Ra3In2O5F2 (#139)
functional: DFT-r2SCAN
volume: 17.5 Å³/atom

La2Pd4InSb3 (#115)
functional: DFT-r2SCAN
volume: 22.7 Å³/atom

K2Na4Fe2O5 (#136)
functional: r2SCAN+U
volume: 16.1 Å³/atom

PrGa6 (P4/nbm)
functional: DFT-r2SCAN
volume: 19.9 Å³/atom

RbCeTa2O7 (#123)
functional: r2SCAN+U
volume: 15.3 Å³/atom

NH4HCO2 (#7)
functional: r2SCAN+rVV10
volume: 8.3 Å³/atom

Sr3LaCd4 (#123)
functional: DFT-r2SCAN
volume: 32.2 Å³/atom

TiPtZnAl (#216)
functional: DFT-r2SCAN
volume: 14.9 Å³/atom

Y5Ir4Au (#123)
functional: DFT-r2SCAN
volume: 20.6 Å³/atom

VPd4Au (#47)
functional: DFT-r2SCAN
volume: 15.1 Å³/atom

KCdGeBr5 (#15)
functional: r2SCAN+rVV10
volume: 33.2 Å³/atom

Cu4AuIn (F-43m)
functional: DFT-r2SCAN
volume: 14.0 Å³/atom

adolfpateraite (KUO2(SO4)(OH)·H2O)
functional: DFT-r2SCAN
volume: 12.3 Å³/atom
experimental value: volume = 12.30 Å³/atom (293 K, diffraction)

BaSrAgGe (#216)
functional: DFT-r2SCAN
volume: 31.0 Å³/atom

C13H15ClN4O3 (#1)
functional: r2SCAN+rVV10
volume: 9.6 Å³/atom

Ta4Rh2N (Fd-3m)
functional: DFT-r2SCAN
volume: 14.8 Å³/atom